First-principles data

RuPtP in F-43m, #216 by r²SCAN -> c44 57.41 GPa, isotropic Poisson ratio (VRH) 0.328, longitudinal wave speed cL in a polycrystal 5.553 km s⁻¹, polycrystalline transverse sound velocity 2.807 km s⁻¹, Debye temperature from elastic wave velocities 384.9 K
CrRuFeGa in F-43m, #216 by PET-OMat-S (machine-learned potential) (remark: without LO-TO splitting) -> highest Γ-point phonon frequency 240 cm^-1
Sn2Ge2SeTe3 in Pm, #6 by r2SCAN+rVV10 -> shortest bond length from Ge to its first coordination sphere 2.512 Å, largest Ge–ligand distance in the first coordination shell 2.794 Å
Ru3Ga in Pm-3m, on the lattice of Fe3Ga by PBEsol+DMFT -> largest paramagnetic-state d-shell local moment at long times 0.200 μ_B, largest unscreened (instantaneous) d-shell local moment 1.526 μ_B, quasiparticle mass enhancement 1/Z 1.255
NbP in Pnma, #62 by GGA-PBEsol -> formation energy from the elements -0.85 eV atom⁻¹
Ti3Mo2C2N3 in R3m, #160, under 16 GPa by PET-OMat-S (machine-learned potential) -> volume 9.5 Å^3/atom
Ca2RhZnO6 in C2/m, #12, under 10 GPa by WC -> N(E) within ~0.2 eV of EF 0.455 states/eV per atom, spin polarization near the Fermi level -11.18 %, maximum spin magnetic moment on a single atom 1.056 μ_B
Fe6InGe in P4/mmm, #123, +1.5% [110]/[001] shear strain by PBEsol+DMFT -> largest paramagnetic-state d-shell local moment at long times 1.907 μ_B, largest unscreened (instantaneous) d-shell local moment 2.369 μ_B
Cu4CdSi2S7 in C2, #5 by r²SCAN -> mh* (harmonic average over directions) 0.595 m0
HfCoSi in Pnma, #62, +2.4% (001) biaxial strain by HSE -> calculated energy band gap 0.00 eV
Ti7Fe4Co2 in C2/m, #12, under 3 GPa by GGA-PBEsol -> lattice parameter along the a axis 8.438 Å, length of lattice vector b 4.778 Å, lattice parameter c 8.771 Å, volumetric mass density 6.715 g/cm³, avg. NN distance rNN 2.447 Å, shortest bond length from Fe to its first coordination sphere 2.337 Å
Cd2SnZn2Te5 in Cc, #9 by r²SCAN -> electron effective mass m* 0.29 m0
Zr5VC6 in C2/m by GGA-PBEsol -> N(E) within ~0.4 eV of EF 0.283 states/eV per atom
In2AlGaTe4 in Cm, #8 by PET-OMAD-S (machine-learned potential) -> lowest ω_opt(Γ) (< 0 if imaginary) 18.19 cm^-1
Ti2CrN3 in I4/mmm, #139 by GGA-PBEsol (remark: without LO-TO splitting) -> highest Γ-point phonon frequency 644 cm^-1
Ba2CoF6 in I4/mmm by HSE -> maximum spin magnetic moment on a single atom 2.765 μ_B
CuGa4AlTe8 in P-42m, #111 by r²SCAN -> absorption edge at α = 10 μm⁻¹ 1.804 eV, optical reflectivity at a wavelength of 589 nm 32.59 %, optical constant n at 589 nm 3.515, extinction coefficient at 589 nm 0.688, optical constant n at 193 nm 1.515, extinction coefficient at 193 nm 2.291
α-UCdO4, +1.5% (0001) biaxial strain by mBEEF (remark: doubtful) -> electron effective mass m* 3.70 m0
Co4NiPt4Cu in Cm, #8, under 4.5 GPa by EAM (force field) -> volume 12.1 Å^3/atom
Ni2CuTe6 in C2/m by rVV10 (remark: without LO-TO splitting) -> highest Γ-point phonon frequency 200 cm^-1
Ba2Pt3HgSn4 in P-4m2, #115 by MS-PBEl -> calculated energy band gap 0.00 eV
Ba2LaRuO6 in R-3, #148, -0.8% axial strain in the [1-100] direction by GGA-PBEsol -> volume 15.4 Å^3/atom; vs experimental value: unstrained Ba2LaRuO6 (P-1): volume = 15.59 Å³/atom (diffraction)
Sr3Zn4Si2 in C2/m, #12 by GGA-PBEsol -> volume 23.2 Å^3/atom
ordered Ge0.25Si0.75 in P3m1, #156, at the lattice parameters of SnSi3 by HSE -> calculated direct gap Eg,dir 1.075 eV
AuAg4CuSn4 in Pm, #6, +1% equibiaxial strain in (100), other strain components zero by SevenNet-l3i5 (machine-learned potential) -> E_strain 1.878 meV atom⁻¹, mean biaxial stress (tension positive) 1.333 GPa
ordered AlP0.5Sb0.5 in Fdd2, #43, I-42d-type ordering by r²SCAN -> calculated energy band gap 1.49 eV
VWS3Se in P3m1, #156, under 2 GPa by MS-PBEl -> net spin moment 0.15 Bohr magnetons per atom
Rb2K2MgBi2 in R-3m by r²SCAN -> formation energy from the elements -0.48 eV atom⁻¹
CaAlCl6 in Fm-3m, #225 by AM05 -> calculated energy band gap 0.00 eV
RhCo2Ni in Pmm2, #25 by rMS-RPBEl (remark: doubtful: it includes the strain energy of another functional's geometry) -> formation energy from the elements 0.02 eV atom⁻¹
Pt2TaS6 in C2/m, #12 by TM (remark: doubtful: it includes the strain energy of another functional's geometry) -> formation energy from the elements -0.55 eV atom⁻¹
Sc4BiTe3 in Pmmm by GGA-PBEsol -> N(E) within ~0.2 eV of EF 0.650 states/eV per atom